First-principles data

When the (001) ordered Hf<sub>0.5</sub>Ti<sub>0.5</sub>O<sub>2</sub> surface (P2/c, #13) (slab thickness = 10.2 Å) is calculated with hybrid DFT (HSE06), the E<sub>vac</sub> − E<sub>CBM</sub> is 3.40 eV. We ran PBE+D3(BJ) on the (10-10) cinnabar CdTe surface (P3<sub>1</sub>21, #152) (slab thickness = 5.2 Å) and found that its E<sub>vac</sub> − E<sub>CBM</sub> is 4.66 eV. When CdTe (zinc blende, F-43m) is measured, the electron affinity is 4.28 eV (300 K). We ran hybrid DFT (HSE06) on a freestanding sheet of InTe (R3m, #160) (3-layer stack) (remark: doubtful) and found that its E<sub>vac</sub> − E<sub>CBM</sub> is 3.88 eV. When the (10-10) InGa<sub>2</sub>Al<sub>3</sub>Sb<sub>6</sub> surface (P31m, #157) (slab thickness = 6.7 Å) is calculated with DFT (PBE), the E<sub>vac</sub> − E<sub>CBM</sub> is 4.47 eV. We ran r²SCAN+D3(BJ) on the (001) beta-Ag<sub>2</sub>Te surface (P2<sub>1</sub>/c, #14) (slab thickness = 3.9 Å) and found that its E<sub>vac</sub> − E<sub>CBM</sub> is 3.98 eV. We ran HSE06@PBE on the (010) surface of PbSO3 (P21/m) (10.6 Å film) and found that its E<sub>vac</sub> − E<sub>CBM</sub> is 2.68 eV. When the (100) HfGeO<sub>4</sub> surface (Cmmm, #65) (slab thickness = 12.9 Å) is calculated with DFT (PBEsol), the E<sub>vac</sub> − E<sub>CBM</sub> is 6.63 eV. We ran DFT (PBE) on the (110) facet of nantokite (CuCl) (slab thickness = 13.4 Å) (remark: doubtful: the cells may differ in a second way, such as a distortion that only some of them made, so their differences needn't come from the stated change) and found that its E<sub>vac</sub> − E<sub>CBM</sub> is 4.01 eV. We ran r²SCAN+rVV10 on a freestanding sheet of GeSb<sub>2</sub>Se<sub>4</sub> (R3m, #160) (1 monolayer) (remark: doubtful) and found that its E<sub>vac</sub> − E<sub>CBM</sub> is 5.55 eV. When the (11-20) ordered Sc<sub>0.5</sub>Ga<sub>0.5</sub>N surface (P3m1, #156) (slab thickness = 10.2 Å) is calculated with vdW-DF-C09, the E<sub>vac</sub> − E<sub>CBM</sub> is 2.39 eV. When the (110) ordered PbSe<sub>0.5</sub>S<sub>0.5</sub> surface (P4/mmm, #123) (slab thickness = 9.2 Å) is calculated with DFT (PBE), the E<sub>vac</sub> − E<sub>CBM</sub> is 3.70 eV. When vanadium incorporated on the molybdenum sublattice in a sheet of MoSe<sub>2</sub> (dopant: V, 14.3%) is calculated with SCAN, the E<sub>vac</sub> − E<sub>CBM</sub> is 5.37 eV. We ran vdW-DF-cx on the (100) FeB<sub>2</sub> surface (Pnma, #62) (slab thickness = 4.8 Å) and found that its E<sub>vac</sub> − E<sub>CBM</sub> is 5.39 eV. We ran DFT (PBEsol) on the (001) scheelite-type ZrGeO<sub>4</sub> surface (slab thickness = 10.5 Å) and found that its E<sub>vac</sub> − E<sub>CBM</sub> is 3.77 eV. We ran HSE03 on the (11-20) ordered ZnS<sub>0.5</sub>Te<sub>0.5</sub> surface (P3m1, #156) (slab thickness = 4.0 Å) and found that its E<sub>vac</sub> − E<sub>CBM</sub> is 2.64 eV. When the (010) K<sub>2</sub>PdO<sub>2</sub> surface (Immm, #71) (slab thickness = 7.9 Å) is calculated with DFT (r2SCAN), the E<sub>vac</sub> − E<sub>CBM</sub> is 1.89 eV. When the (11-20) SrMg<sub>2</sub>N<sub>2</sub> surface (P-3m1, #164) (slab thickness = 5.5 Å) is calculated with DFT (PBEsol), the E<sub>vac</sub> − E<sub>CBM</sub> is 2.75 eV. When a freestanding sheet of HfZr<sub>2</sub>SnS<sub>8</sub> (Cm, #8) (1 monolayer) is calculated with DFT-LDA, the E<sub>vac</sub> − E<sub>CBM</sub> is 5.80 eV. We ran PBE0@PBE on the (010) Ta<sub>2</sub>O<sub>5</sub> surface (Pmmn, #59) (slab thickness = 13.1 Å) and found that its E<sub>vac</sub> − E<sub>CBM</sub> is 3.73 eV. Experiment gives Ta2O5 (phase not stated) an electron affinity of 3.2 eV. We ran DFT (PBE) on the (001) ordered Hf<sub>0.5</sub>Zr<sub>0.5</sub>O<sub>2</sub> surface (P2<sub>1</sub>/c, #14) (slab thickness = 10.7 Å) and found that its E<sub>vac</sub> − E<sub>CBM</sub> is 2.86 eV. When the (110) surface of CsCl-type CsAu (Pm-3m) (6.2 Å film) is calculated with HSE06@PBE, the E<sub>vac</sub> − E<sub>CBM</sub> is 1.87 eV. In experiments on CsAu (Pm-3m), the electron affinity is 1.5 eV. We ran PBE+D3(BJ) on a freestanding sheet of α-PtO<sub>2</sub> (P-3m1, #164) (2-layer stack) and found that its E<sub>vac</sub> − E<sub>CBM</sub> is 5.41 eV. When the (11-20) surface of KCaCO3F (P-6m2) (10.3 Å film) is calculated with hybrid DFT (HSE06), the E<sub>vac</sub> − E<sub>CBM</sub> is 1.44 eV. When the (10-10) 2H-GaAs surface (slab thickness = 10.4 Å) is calculated with DFT (PBEsol), the E<sub>vac</sub> − E<sub>CBM</sub> is 3.95 eV. As measured, GaAs (cubic, F-43m) has an electron affinity of 4.07 eV. When the (10-10) wurtzite ZnO surface (slab thickness = 5.7 Å) is calculated with DFT (PBEsol), the E<sub>vac</sub> − E<sub>CBM</sub> is 4.66 eV. In the lab, the (10-10) surface of ZnO (P63mc) shows an electron affinity of 4.6 eV ((10-10) face). We ran DFT (PBEsol) on the (110) rutile TiO<sub>2</sub> surface (P4<sub>2</sub>/mnm, #136) (slab thickness = 6.5 Å) and found that its E<sub>vac</sub> − E<sub>CBM</sub> is 5.17 eV. In experiments on TiO2 (rutile, P42/mnm), the electron affinity is 3.9 eV (approximate). When a freestanding sheet of ordered GaTe<sub>0.5</sub>Se<sub>0.5</sub> (Cm, #8) (3-layer stack) is calculated with PBE+D3 (remark: doubtful), the E<sub>vac</sub> − E<sub>CBM</sub> is 4.06 eV. When the (11-20) MgCd<sub>2</sub>Te<sub>3</sub> surface (P3m1, #156) (slab thickness = 7.0 Å) is calculated with DFT (PBE), the E<sub>vac</sub> − E<sub>CBM</sub> is 3.66 eV. We ran WC on the (110) cubic BP surface (slab thickness = 8.0 Å) and found that its E<sub>vac</sub> − E<sub>CBM</sub> is 4.97 eV. When the (100) PbSbO<sub>2</sub>Br surface (I4mm, #107) (slab thickness = 5.9 Å) is calculated with DFT (PBE), the E<sub>vac</sub> − E<sub>CBM</sub> is 4.07 eV. We ran DFT (PBE) on the (100) Cd<sub>3</sub>SSe<sub>2</sub> surface (I-4m2, #119) (slab thickness = 4.3 Å) and found that its E<sub>vac</sub> − E<sub>CBM</sub> is 3.88 eV. We ran hybrid DFT (HSE06) on a freestanding sheet of BaSnPCl (remark: doubtful) and found that its E<sub>vac</sub> − E<sub>CBM</sub> is 3.44 eV.